With HSE06, we obtain for PdAgZnAl [P-43m, cubic] (remark: doubtful: it includes the strain energy of another functional's geometry) a formation energy of -0.49 eV per atom. With HSE06, we obtain for Zn7PbSe7Te [P3m1, trigonal] a formation energy of -0.74 eV per atom. Calculations on RbUO3 [Pm-3m] with SevenNet-l3i5 (machine-learned potential) yield a formation energy of -2.89 eV per atom. When it is measured, the formation enthalpy is -1521 kJ/mol, or -3.153 eV/atom (298.15 K, solution calorimetry). Calculations on RhNi7 [Fm-3m, cubic] with r2SCAN yield a formation energy of 0.01 eV per atom. Calculations on V2SSe3 [Pmm2, orthorhombic] with HSE06 (remark: doubtful: it includes the strain energy of another functional's geometry) yield a formation energy of -0.89 eV per atom. Calculations on GaAl2N2As [P3m1, trigonal] with LAK (remark: doubtful: it includes the strain energy of another functional's geometry) yield a formation energy of -0.68 eV per atom. Calculations on In6AlP3As4 [R3m] with mBEEF yield a formation energy of -0.04 eV per atom. With r2SCAN, we obtain for Ta2Mo3 [C2/m, monoclinic] a formation energy of -0.11 eV per atom. With r2SCAN, we obtain for Cu5Co7 [P3m1, trigonal] a formation energy of 0.07 eV per atom. Calculations on rocksalt YN with TM yield a formation energy of -1.84 eV per atom. Measurements on YN (Fm-3m) find a formation enthalpy of -299.2 kJ/mol (cubic, 298 K). With HSE06, we obtain for Mg3Se2Te [P3m1, trigonal] a formation energy of -1.27 eV per atom. Calculations on Sc4C2SbAs [P-6m2, hexagonal] with LDA (remark: doubtful: it includes the strain energy of another functional's geometry) yield a formation energy of -0.86 eV per atom. With vdW-DF-C09, we obtain for Sr2CdO3 [I4/mmm] a formation energy of -2.61 eV per atom. With r2SCAN-L, we obtain for CaFe2C2 [I4/mmm, tetragonal] a formation energy of -0.12 eV per atom. With RPA@r2SCAN, we obtain for CoPtRu2Si5 [P3m1, trigonal] a formation energy of -0.20 eV per atom. Calculations on CdGe4Se5 [I4/mmm, tetragonal] with optPBE-vdW yield a formation energy of -0.29 eV per atom. With SCAN, we obtain for Li8Hg [I4/mmm] (remark: doubtful: it includes the strain energy of another functional's geometry) a formation energy of -0.18 eV per atom. Calculations on Li4Ag3 [I4/mmm, tetragonal] with r2SCAN yield a formation energy of -0.16 eV per atom. Calculations on NbS2 [R-3m, rhombohedral] with r2SCAN+SOC (remark: doubtful: it includes the strain energy of another functional's geometry) yield a formation energy of -1.19 eV per atom. In experiments on NbS2 (phase not stated), the formation enthalpy is -356 kJ/mol, or -1.23 eV/atom (298.15 K). Calculations on Zr2CrTi2Mn [Cmcm, orthorhombic] with PBEsol yield a formation energy of -0.07 eV per atom. Calculations on HfPdAu [I4mm, tetragonal] with PET-OMat-S (machine-learned potential) yield a formation energy of -0.79 eV per atom. Calculations on In4GaSb4As [I-4m2] with mBEEF yield a formation energy of -0.20 eV per atom. Calculations on RhFe [I4_1/amd, tetragonal] with r2SCAN yield a formation energy of -0.07 eV per atom. With PET-MAD-S 1.6 (machine-learned potential), we obtain for CdZnSeTe [R3m, rhombohedral] a formation energy of -0.62 eV per atom.